DFT results

formula; space group; theory; volume per atom [A^3/atom]; observed
Mn2IrP2; P42/nmc; DFT (r2SCAN); 14.9; -
CsNi2S2; I4/mmm; DFT (r2SCAN); 20.7; -
CsNa2BP2; I4/mmm; DFT (r2SCAN); 27.4; -
tetragonal silver bismuth tungstate; I4̄; DFT (r2SCAN); 13.5; -
Mn2Co3NiSi2; Pn-3m; DFT (r2SCAN); 11.1; -
LiAlO2; I41/amd; r2SCANh; 7.7; LiAlO2 (P41212): volume = 10.43 Å³/atom (345 K, diffraction)
cubic CoCr₂Se₄; Fd3̄m; DFT (r2SCAN); 20.4; -
monoclinic Nb₂Mo₂O₁₁; C2; DFT (r2SCAN); 14.1; -
Ta4WPt2Ge; I4/mcm; DFT (r2SCAN); 16.6; -
triclinic Mn₃VO₆; P1; r2SCAN+U; 10.7; -
RbF·H2O; Cmce; r2SCAN+rVV10; 12.9; -
cubic Cs₂AgGdBr₆; Fm3̄m; DFT (r2SCAN); 36.2; -